DFT (r2SCAN) run on In₄Al₂AsP₅ (P3m1) finished: hole mass (harmonic mean over directions) = 0.247 m_e
r2SCAN+D3(BJ)-ATM run on MgLu₂SiO₆ (I4/m) finished: electron effective mass = 0.72 electron masses
DFT (LDA) run on CsKP₂O₄ (C2) finished: volume = 17.7 Å³ per atom
DFT (r2SCAN) run on BaGaBO₃F₂ (P6₃/m) finished: density = 5.080 g/cm³, mean distance to the nearest neighbour = 1.765 Å, lattice constant a = 4.894 Å, lattice constant c = 9.576 Å, mean distance from the Ga site to its 5 nearest neighbours = 1.896 Å; vs measured: a = 4.907, c = 9.62 Å (single crystal, single-crystal X-ray diffraction)
SevenNet-0 (machine-learned potential) run on CsPbO₆I (P312) (remark: without LO-TO splitting) finished: highest zone-center phonon = 616 cm⁻¹
hybrid DFT (HSE06) run on TaNb3AsP3 (Pmm2) finished: formation energy = -1.08 eV per atom
BEEF-vdW run on intermetallic Mo₅Pt₃ (Cmmm) finished: formation energy = -0.17 eV per atom
DFT-PBEsol run on indium gold bismuth antimonide In₃Au₆BiSb₂ (P1) finished: density of states within about 0.4 eV of the Fermi level = 0.376 states/eV per atom, highest zone-centre vibration of the computed cell = 138.5 cm⁻¹, energy of mixing from InAu2Sb and InAu2Bi in the Pm structure = 2.051 meV/atom
hybrid DFT (HSE06) run on InAsSSe₃ (P1) finished: calculated smallest direct gap = 2.646 eV, hole mass (harmonic mean over directions) = 0.834 m_e
DFT-PBEsol run on BaAuSi₂P₃ (P2₁/m) finished: electron effective mass = 0.42 electron masses
r2SCAN+rVV10 run on intermetallic Co₂FeZn (P4/mmm) (remark: doubtful: it includes the strain energy of another functional's geometry) finished: formation energy = -0.05 eV per atom
vdW-DF3-opt2 run on ZnGaAlSeS₂Te (P1) (remark: doubtful) finished: hole mass (harmonic mean over directions) = 0.351 m_e
DFT-PBEsol run on KRhS2 (R-3m) (remark: without LO-TO splitting) finished: highest zone-center phonon = 329 cm⁻¹
PET-OMat-S (machine-learned potential) run on Zr2Cu4ZnAl (P-3m1) finished: shear modulus (Hill average) = 56.20 GPa, Young's modulus (Hill average) = 146.3 GPa, elastic constant C11 = 198.1 GPa, elastic constant C12 = 94.07 GPa, elastic constant C13 = 76.24 GPa, elastic constant C33 = 214.7 GPa
r2SCAN+D3(BJ)-ATM run on LaAlPAs (R3m) (remark: without LO-TO splitting) finished: highest zone-center phonon = 427 cm⁻¹
DFT (r2SCAN) run on intermetallic Mg₂NiAu (Fm3̄m) finished: bulk modulus = 98 GPa